Formula  Symmetry  Case  Method  Remark  Volume [Å³/atom]  measured
AuAg2RbS2  C2/m, no. 12  under biaxial strain of -1.6% in the (010) plane  r²SCAN  -  27.8  -
Nb2WTa2  I4mm, no. 107  -  r²SCAN  -  17.5  -
Ti2CO  R3m  -  LDA  -  9.6  -
ZnHgCdS3  Cm, no. 8  -  r²SCAN  -  23.5  -
GaSb3N3As  P3m1, no. 156  -  HSE06  -  20.7  -
L1₂-ordered AgPt3  -  uniaxial strain ∥ [001]: -0.8%  rVV10  -  16.5  unstrained AgPt3 (Pm-3m): volume = 14.83 Å³/atom (diffraction)
Ta2CSi  Pmc21, no. 26  -  HSE06  -  13.9  -
VLiNaKTe4  I-4, no. 82  -  LDA  -  31.1  -
Al2GaIn5O12  P1, no. 1  -  MACE-MPA-0 (machine-learned potential)  -  11.9  -
ordered In0.5Al0.5O  P63/mmc, no. 194  -  PET-OMAD-S (machine-learned potential)  -  11.8  -
Pb6S3SeTe2  C2/m  -  r²SCAN  -  29.7  -
Cu2MgSrSi2  P-3m1, no. 164  -  PET-OMat-S (machine-learned potential)  -  18.5  -
RbCl2  I4/mmm, no. 139  -  HSE06  -  38.7  -
NiIr2Ti3Si3  P-62m, no. 189  -  r2SCAN+rVV10  -  13.8  -
MgGeP2  P-4m2, no. 115  uniaxial strain ∥ [100]: -0.5%  HSE06  -  21.8  -
InN  F-43m  +2.4% biaxial strain in the (001) plane  vdW-DF3-opt1  -  15.8  unstrained InN (P63mc): volume = 15.39 Å³/atom (diffraction)
PdK2S2  Immm, no. 71  -  HSE06  -  24.4  -
Au  Fm-3m, no. 225  uniaxial strain ∥ [001]: -3%  r2SCAN+SOC  doubtful: the k-mesh, or the interpolation on it, may be too coarse  17.3  unstrained Au (Fm-3m): volume = 16.88 Å³/atom (293 K, diffraction)
OsRb2O2F4  C2/m, no. 12  -  SevenNet-l3i5 (machine-learned potential)  -  17.3  -
Nb2SrBa2O8  R-3m, no. 166  -  GGA-PBEsol  -  16.6  -
RhBiI6  C2, no. 5  -  r2SCAN+D3(BJ)  -  38.8  -
LaMg2As2  P-3m1, no. 164  -  HSE12  -  24.0  -
Ga5N4Sb  Imm2, no. 44  -  PET-MAD-S 1.6 (machine-learned potential)  -  13.8  -
SrGa2B2N  I4/mmm  -  AM05  -  13.3  -
MgInBr2Cl  P4/mmm  -  HSE06  -  28.2  -
Pd5Zr  Cmmm, no. 65  -  HSE06  -  15.7  -
In4P3Sb  I-42m  -  N12  -  27.1  -
Hg2Ge2P3As  C2, no. 5  -  r2SCAN+rVV10  -  22.8  -
Li4SSe  R-3m  -  GGA-PBEsol  -  16.3  -
MgIrCu2  P4/mmm, no. 123  -  MS-B86bl  -  13.3  -
WSi  P4/nmm, no. 129  -  HSE06  -  13.9  -
CdCu2SiSSe3  Cm, no. 8  uniaxial strain ∥ [100]: -0.8%  GGA-PBEsol  -  21.0  -